Calculations on the (001) surface of CoAl12 (Im-3) (11.1 Å film) with optPBE-vdW (remark: doubtful: it includes the strain energy of another functional's geometry) yield a surface energy of 1.0 J/m2.
Calculations on TiRhCoSn (F-43m) with DFT (LDA) (remark: not the ground state) yield a computed band gap of 0.0 eV.
Calculations on lead substituting for molybdenum in Ti<sub>3</sub>Mo<sub>3</sub>Al<sub>2</sub> (R32) (sublattice concentration 1/12) with DFT (LDA) (remark: doubtful: it includes the strain energy of another functional's geometry) yield a substitution energy of 0.8 eV.
With DFT-HSE06, we obtain for the (110) surface of Ti8C2N3 (C2/m) (5.1 Å film) a work function of 3.4 eV.
Calculations on silver substituting for palladium in TaPdCu<sub>4</sub> (F-43m) (sublattice concentration 1/4) with HISS yield a density of states within about 0.4 eV of the Fermi level of 0.309 states/eV per atom.
With r2SCAN+D3(BJ)-ATM, we obtain for a neutral vacancy on the platinum sublattice in PtSTe (C2/m) (36-atom cell, μ<sub>i</sub> = μ<sub>i</sub>(pure element)) (remark: doubtful: it includes the strain energy of another functional's geometry) a defect formation energy of 2.6 eV.
With PET-OMAD-S (machine-learned potential), we obtain for V<sub>9</sub>Mo<sub>2</sub> (C2/m) a volume of 13 Å³/atom.
Calculations on a (100)-oriented surface of Pd<sub>7</sub>SnGe<sub>2</sub> (I4/mmm) (4.0 Å thin film) with HISS (remark: doubtful) yield a density of states within about 0.2 eV of the Fermi level of 0.264 states/eV per atom.
Calculations on Ti<sub>3</sub>WRu<sub>2</sub> (P4/mmm) with r2SCAN+SOC (remark: doubtful: it includes the strain energy of another functional's geometry) yield an energy of formation of -0.5 eV/atom.
With DFT-r2SCAN, we obtain for a (100)-oriented surface of CaAu<sub>2</sub>Al (Pnma) (7.5 Å thin film) a surface energy of 1.2 J/m2.
Calculations on FeCo<sub>3</sub>B<sub>4</sub> (Pm) with PET-OMat-S (machine-learned potential) yield a shear modulus (Hill average) of 144.7 GPa, a Young's modulus (Hill average) of 372.4 GPa and a Poisson's ratio (Hill average) of 0.287.
Calculations on copper aluminum ditelluride (Pm) with HISS yield a computed smallest direct gap of 1.873 eV. When CuAlTe2 (I-42d) is measured, the band gap is 2.06 eV.
With evGW0@PBEsol, we obtain for KAg<sub>3</sub>ZrSe<sub>4</sub> (P-43m) a computed band gap of 2.1 eV.
With DFT-PBEsol, we obtain for neutral antisite aluminum on the copper sublattice in Ru<sub>2</sub>PtCuAl<sub>2</sub> (Cmmm) (supercell of 24 atoms) a density of states within about 0.4 eV of the Fermi level of 0.692 states/eV per atom.
Calculations on the (100) surface of IrRh2Co4 (C2/m) (4.2 Å film) with DFT-HSE06 yield a net moment of 1.6 μB/atom.
Calculations on gallium substituting for tin in calcium stannate (R-3) (25% Ga substitution) with DFT-r2SCAN yield a net spin moment of the cell of 1 μB and a largest spin moment on one atom of 0.179 μB.